DFT results

| crystal | space group | method | average volume per atom [Å^3/atom] | lab value |
|---|---|---|---|---|
| monoclinic ordered Sr0.5Ca1.5AuP | Cm, monoclinic | PET-OMat-S (machine-learned potential) | 29 | - |
| monoclinic Ga3Mg2Pd2 | C2/m, monoclinic | PBEsol | 17 | - |
| tetragonal Fe3Ni3Pt | I4mm, tetragonal | r2SCAN | 12 | - |
| orthorhombic O2W | Fddd, orthorhombic | SOGGA11 | 11 | O2W (P21/c): volume 11.09 Å³/atom (diffraction) |
| triclinic ordered LaTe0.25Se0.5S1.25 | P1, triclinic | r2SCAN | 25 | - |
| cubic Ag3BiSe4 | P-43m, cubic | r2SCAN | 28 | - |
| orthorhombic AlNi2Pt2Si7 | Fmm2, orthorhombic | MACE-MPA-0 (machine-learned potential) | 15 | - |
| In4AsSb3 | C2/m | PET-OMat-S (machine-learned potential) | 28 | - |
| MgCuAgI4 | I-4 | PBEsol+D3(BJ) | 31 | - |
| ScZrP2 | P4/mmm | PET-OMAD-S (machine-learned potential) | 18 | - |
| BaMgO2 | Pnma | r2SCAN | 16 | - |
| monoclinic BaLi2SSiTe3 | Cm, monoclinic | PBEsol | 28 | - |